With r2SCAN+rVV10, we obtain for the lead zirconium sulfide Pb₂Zr₃S₈ in #12 a C11 of 87.3 GPa, a C12 of 29.2 GPa, a C13 of 44.8 GPa, a C22 of 92.8 GPa, a C23 of 47.4 GPa and a C33 of 97.4 GPa.
In the lab, TiS2 (P-3m1) shows a bulk modulus of 45.9 GPa. Calculations on the titanium sulfide TiS₂ in #166 with r2SCAN+rVV10 yield a hydrostatic pressure coefficient of the energy gap of -89.4 meV/GPa, a theoretical volume deformation potential of the band gap a_V of 2.71 eV, a theoretical V(∂E_g^dir/∂V) of 0.72 eV and a B of 30.3 GPa.
With r2SCAN meta-GGA, we obtain for Sc4MnAl3 in Pmmm a theoretical VBM–CBM gap of 0.00 eV.
With r2SCAN+rVV10, we obtain for Y₄N₂Te₃ in #52 an E above hull of 1 meV/atom, a cohesive energy per atom of 5.67 eV/atom, a crystallographic density D_x of 5.50 g/cm3 and a formation energy per atom including spin-orbit coupling of -1.837 eV/atom.
With r2SCAN+U, we obtain for Y₃Ti₃O₈Se₂ in #11 an atomic volume of 14.4 A^3/atom.
With r2SCAN+rVV10, we obtain for Cs₂PtBr₄Cl₂ in #139 an electron eff. mass (ab plane) of 0.50 m0 and an effective electron mass in the c direction of 1.4 m0.
With r2SCAN meta-GGA, we obtain for the Pd-Pt-Au compound Pd₄Pt₃Au in #12 an E_form of -0.03 eV/atom.
Calculations on RbK₂YV₂O₈ in #164 with r2SCAN meta-GGA yield a hydrostatic pressure coefficient of the energy gap of 7.1 meV/GPa, a theoretical volume deformation potential of the band gap a_V of -0.35 eV, a theoretical V(∂E_g^dir/∂V) of -0.36 eV and a B of 49.7 GPa.
As measured, YAlO3 (Pnma) has a longitudinal speed of sound of 8.127 km/s (isotropic value from measured K). As measured, YAlO3 (perovskite structure, Pnma) has a transverse speed of sound of 4.57 km/s (polycrystal). Calculations on the yttrium aluminum oxide YAlO₃ in #74 with r2SCAN meta-GGA yield a B/G ratio of 1.94, a v_l of 8.06 km s⁻¹, a transverse elastic wave velocity v_t of 4.46 km s⁻¹, a mean sound speed of 4.97 km s⁻¹, a Θ_D of 684 K and a κ_min of 2.0 W/m·K.
Calculations on the Sr-Ir-Pd-Ga compound Sr₂Ir₃PdGa₄ in #115 with r2SCAN meta-GGA yield a number of electrons in occupied 5d states per Ir atom of 8.3, an occupied Ir 5d band center relative to the Fermi level of -2.43 eV, a number of electrons in occupied 4d states per Pd atom of 9.3, an occupied Pd 4d band center relative to the Fermi level of -3.47 eV, a number of electrons in occupied 4s states per Ga atom of 1.3 and an occupied Ga 4s band center relative to the Fermi level of -6.83 eV.
With r2SCAN shifted to the HSE06 gap, we obtain for Pr₂Ti₂O₅S₂ in #139 a n(E ⊥ c) at 589 nm of 2.51 and a n (E ∥ c, λ = 589 nm) of 2.52.
With r2SCAN meta-GGA, we obtain for La2Mg6Ag3 in P-62m a crystallographic density D_x of 4.51 g/cm3.
Calculations on C9H12N4S in P-1 with r2SCAN+rVV10 yield an electron band mass of 46.00 m0.
Calculations on C₃H₅N in #62 with r2SCAN+rVV10 yield a number of electrons in occupied 2p states per C atom of 2.9, a centre of gravity of the occupied C 2p states with respect to the top of the valence band of -2.95 eV, a number of electrons in occupied 1s states per H atom of 0.7, a centre of gravity of the occupied H 1s states with respect to the top of the valence band of -3.47 eV, a number of electrons in occupied 2p states per N atom of 3.5 and a centre of gravity of the occupied N 2p states with respect to the top of the valence band of -1.18 eV.
Calculations on CuAmOS in #129 with r2SCAN meta-GGA yield a mean net atomic charge of Cu from Bader analysis of 0.44 e, a mean net atomic charge of Am from Bader analysis of 1.95 e, a mean net atomic charge of O from Bader analysis of -1.28 e and a mean net atomic charge of S from Bader analysis of -1.11 e.
Calculations on the barium platinum indium germanide Ba₂Pt₆InGe in #12 with r2SCAN meta-GGA yield an E_form of -0.73 eV/atom.
Calculations on MnRh3Al2 in P4/mmm with r2SCAN meta-GGA yield an interband ε_2 at 3 eV of 11 and an interband ε_2 at 5 eV of 7.1.
Calculations on C₁₈H₁₀Ca₂CuO₁₄ in #2 with r2SCAN+rVV10 yield an electric field gradient V_zz at Ca of 1.43 ×10²¹ V/m², an electric field gradient asymmetry η at the calcium nucleus of 0.21, a magnitude of e²qQ/h at the Ca site of 1.41 MHz, a highest ν_NQR(Ca) of 0.302 MHz, an electric field gradient V_zz at Cu of -7.98 ×10²¹ V/m² and an electric field gradient asymmetry η at the copper nucleus of 0.14.
Calculations on the rubidium silver niobium oxide Rb₂AgNbO₄ in #82 with r2SCAN shifted to the HSE06 gap yield a direct optical absorption onset E_onset at 1 μm⁻¹ of 4.69 eV, a theoretical excess of the optical onset over the energy gap of 1.06 eV, a direct optical absorption onset E_onset at 10 μm⁻¹ of 5.00 eV, a direct-transition absorption coefficient α(589 nm) of 0.00 per μm and a η_max of an ideal 0.5 μm thick solar cell (direct transitions only) of 0.0 %.
Calculations on the Sc-Mg-Rh-In compound Sc₂MgRh₄In in #123 with r2SCAN meta-GGA yield an unscreened Drude plasma energy of 4.34 eV, a ħω of the lowest plasmon of 12.28 eV, a plasmonic quality factor −ε_1/ε_2 at 633 nm of 0.46, a solar-weighted absorptance of an optically thick sample of 42 %, a VLT (10 nm film) of 36 % and an energy width ΔE of the hyperbolic window of 0.00 eV.
Calculations on the strontium cobalt platinum oxide Sr₂CoPtO₆ in #2 with r2SCAN+U yield a net magnetization of 0.50 Bohr magnetons per atom.
With r2SCAN meta-GGA, we obtain for the zirconium silver germanide Zr₂AgGe₂ in #127 an unscreened Drude plasma energy of 2.59 eV, a smallest principal Drude plasma energy ħω_p of 1.90 eV, a ħω of the lowest plasmon of 16.26 eV, a solar-weighted absorptance of an optically thick sample of 51 %, a VLT (10 nm film) of 24 % and an energy width ΔE of the hyperbolic window of 0.00 eV.
Calculations on the rubidium thallium tungsten sulfide RbTlWS₄ in #11 with r2SCAN+rVV10 yield an E above hull of 19 meV/atom, a cohesive energy per atom of 4.27 eV/atom, a crystallographic density D_x of 4.83 g/cm3 and a formation energy per atom including spin-orbit coupling of -0.826 eV/atom.
Calculations on the Nb-Rh-Pd compound Nb₂Rh₉Pd in #123 with r2SCAN meta-GGA yield a number of electrons in occupied 4d states per Nb atom of 4.0, an occupied Nb 4d band center relative to the Fermi level of -3.26 eV, a number of electrons in occupied 4d states per Rh atom of 8.2, an occupied Rh 4d band center relative to the Fermi level of -2.92 eV, a number of electrons in occupied 4d states per Pd atom of 9.2 and an occupied Pd 4d band center relative to the Fermi level of -3.15 eV.
Calculations on the Ni-Pt-Cu compound Ni₄Pt₁₅Cu in #123 with r2SCAN meta-GGA yield a net magnetization of 0.00 Bohr magnetons per atom.
Calculations on the Ti-Co-Rh-Sn compound TiCoRhSn in #216 with r2SCAN meta-GGA yield a mean net atomic charge of Ti from Bader analysis of 1.42 e, a mean net atomic charge of Co from Bader analysis of -0.29 e, a mean net atomic charge of Rh from Bader analysis of -1.30 e and a mean net atomic charge of Sn from Bader analysis of 0.17 e.
Calculations on LaFeP in P4/nmm with r2SCAN+rVV10 yield a net magnetization of 0.00 Bohr magnetons per atom.
Calculations on Zr₂V₂GeSi in #99 with r2SCAN meta-GGA yield a magnitude of e²qQ/h at the Ge site of 2.43 MHz, a highest ν_NQR(Ge) of 0.405 MHz, an electric field gradient V_zz at Si of -0.61 ×10²¹ V/m² and an electric field gradient asymmetry η at the silicon nucleus of 0.00.
Calculations on the copper zinc silicide Cu₇ZnSi₂ in #139 with r2SCAN meta-GGA yield a worst-axis ρ_0λ of 21.3 ×10⁻¹⁶ Ω m².
With r2SCAN shifted to the HSE06 gap + spin-orbit coupling, we obtain for Ag2BiAlS4 in Pmn21 a theoretical excess of the optical onset over the energy gap of 0.27 eV, a direct optical absorption onset E_onset at 10 μm⁻¹ of 2.20 eV and a η_max of an ideal 0.5 μm thick solar cell (direct transitions only) of 19.0 %.
Calculations on the barium nickel osmium oxide Ba₄NiOs₂O₁₂ in #166 with r2SCAN+U yield a mean net atomic charge of Ba from Bader analysis of 1.62 e, a mean net atomic charge of Ni from Bader analysis of 1.40 e, a mean net atomic charge of Os from Bader analysis of 2.70 e and a mean net atomic charge of O from Bader analysis of -1.11 e.
With r2SCAN meta-GGA, we obtain for the lanthanum manganese rhodium antimonide La₂MnRh₄Sb₃ in #115 a D(E_F) of 0.49 per eV per atom.